Computed values

Pt4CrV (space group No. 47), uniaxial [010] strain of -1.5% by SevenNet-l3i5 (machine-learned potential) (remark: without LO-TO splitting) -> highest zone-center phonon frequency 243 cm-1
AgInSe2 (silver indium selenide) (space group No. 166) by MACE-MPA-0 (machine-learned potential) (remark: without LO-TO splitting) -> highest zone-center phonon frequency 143 cm-1; vs lab value: AgInSe2 (I-42d): highest zone-centre phonon 219 cm⁻¹ (single crystal, polarised far-infrared reflectivity at room temperature)